Q: What does DFT-PBEsol give for TiCr2NbO8 in Cmmm?
A: The volume is 10 A^3/atom.

Q: What does revPBE+D3 give for orthorhombic Mg6CdZnO8 in #65?
A: The volume is 10 A^3/atom.

Task: estimate the DFT-PBE result for wurtzite ZnS in #186.
Answer: volume 20 A^3/atom
In experiments on it, the volume is 19.81 Å³/atom (diffraction).

Task: estimate the DFT-PBE result for monoclinic Ta2Mo2CN3 in #12.
Answer: volume 10 A^3/atom

Task: estimate the DFT-PBEsol result for rhombohedral SnSi4 in #160.
Answer: volume 23 A^3/atom

Q: What does DFT (LDA) give for orthorhombic WMo3N2 in #25?
A: The volume is 12 A^3/atom.

Q: What does SevenNet-l3i5 (machine-learned potential) give for rhombohedral HfNbO4 in #166?
A: The volume is 11 A^3/atom.

Q: What does DFT-PBE give for rhombohedral VCo8Ni3Ga4 in #166?
A: The volume is 12 A^3/atom.

Q: What does PBE+D3 give for Se in P3121 (-0.75% biaxial strain in the (0001) plane)?
A: The volume is 25 A^3/atom.
Measurements on unstrained Se (P3221) find a volume of 27.10 Å³/atom (diffraction).

Q: What does DFT-PBEsol give for MgCd2ZnO4 in Pm?
A: The volume is 14 A^3/atom.

Q: What does DFT-PBEsol give for cubic NiSi2 in #225 (+1% uniaxial strain along [111])?
A: The volume is 13 A^3/atom.
When unstrained NiSi2 (Fm-3m) is measured, the volume is 13.17 Å³/atom (diffraction).

Q: What does EAM (force field) give for rhombohedral Cu7Al in #166 (-0.8% biaxial strain in the (11-20) plane)?
A: The volume is 12 A^3/atom.

Task: estimate the DFT (r2SCAN) result for monoclinic Sc2TaNbO8 in #3 (P2 order with 75% unlike pairs).
Answer: volume 12 A^3/atom

Q: What does DFT-PBE give for tetragonal Cu2GaAlSe4 in #82 (-0.5% uniaxial strain along [001])?
A: The volume is 22 A^3/atom.

Q: What does DFT-PBEsol give for tetragonal ZrTiCN in #123?
A: The volume is 11 A^3/atom.

Q: What does DFT-PBEsol give for tetragonal rutile SnO2 (+3% uniaxial strain along [001])?
A: The volume is 12 A^3/atom.
Experiment gives unstrained SnO2 (P42/mnm) a volume of 11.92 Å³/atom (diffraction).